First-principles data

orthorhombic EuPd$_{2}$Al (Pnma, #62) | DFT-r2SCAN | ΔE$_{f}$: -0.80 eV/atom
monoclinic CuC$_{6}$O$_{4}$N$_{6}$H$_{4}$(11$\bar{1}$) (P2$_{1}$/c, #14) | r2SCAN+rVV10 | surface formation energy: 0.36 J m⁻²
monoclinic Ca$_{7}$AuV$_{8}$O$_{16}$ (C2/m, #12) | DFT-HSE06 | ΔE$_{f}$: -2.55 eV/atom
L12 ScRh$_{3}$(111) | DFT-r2SCAN | surface formation energy: 1.99 J m⁻²
Ag3NSeO3 (R3c) | DFT-r2SCAN | shear modulus G: 11 GPa | modulus of elasticity: 30 GPa
Gd2Tl (P63/mmc) | DFT-r2SCAN | magnetic moment per atom: 0.00 Bohr magnetons per atom
cubic ordered ZnSe$_{0.875}$S$_{0.125}$ (F$\bar{4}$3m, #216) | r2SCAN+rVV10 | ΔE$_{f}$: -0.84 eV/atom
rhombohedral Mg$_{2}$Cr$_{3}$SbS$_{8}$ (R$\bar{3}$m, #166) | DFT-r2SCAN | ΔE$_{f}$: -1.05 eV/atom
RbCu2VS4 (Ama2) | DD-r2SCANH with spin-orbit coupling | calculated bandgap: 2.55 eV [measured: band gap = 1.45 eV (optical measurement)]
YBiO3 (R3c) | DFT-r2SCAN | bulk modulus: 48 GPa
tetragonal NaAlTe$_{2}$(110) (I$\bar{4}$2d, #122) | DFT-r2SCAN (remark: on (110), next to Al and Te) | r2SCAN activation energy for dissociation of adsorbed H$_{2}$: 1.03 eV | dissociative adsorption barrier of gas-phase H$_{2}$ (r2SCAN): 0.956 eV | r2SCAN final-state (FS) energy of H$_{2}$ split into neighbouring adsorbates: 0.33 eV | transition-state (TS) energy for H$_{2}$ splitting at the r2SCAN level: 0.96 eV
Ca2Zr7O16 (R-3) | the study of doping limits (r2SCAN, against HSE06's band edges) | p-type Fermi level limit above E$_{v}$: 1.57 eV | n-type doping limit below the conduction band minimum: 0.73 eV